Simulation summary

AsGePZn in I212121 by LC-ωPBE → theoretical width of the largest electronic gap close to EF 5.932 eV, theoretical E_gap (HOMO-LUMO) 5.932 eV
intermetallic Ca6Mg5Al in C2/m, neutral V_Ca (next to 1 Al, 6 Ca and 7 Mg), supercell size: 24 atoms by r2SCAN → N(E) within ~0.4 eV of EF 0.710 states/eV per atom
cubic titanium monoxide by PBEsol → volume per atom 9.5 Å³ per atom [lab value: volume = 9.89 Å³/atom (diffraction)]
ordered Sb2Se0.5Te2.5 in P2/m, nanosheet, 1-layer by rev-vdW-DF2 → formation enthalpy -0.09 eV per atom
intermetallic CaRhAl11 in P-1 by r2SCAN → lattice parameter a 5.155 Å, b 6.860 Å, unit-cell parameter c 7.150 Å
intermetallic PtAu4Ag in Cmc21, (010) surface, 7.4 Å thin film by r2SCAN → theoretical energy gap 0.00 eV
AlAsSZn in R3m, (11-20) surface, 7.8 Å thin film by r2SCAN → ionization potential (IP) 5.95 eV
CaPt4Ge2 in P42/mnm, (001) surface, 3.9 Å film by r2SCAN → E_vac − EF 4.16 eV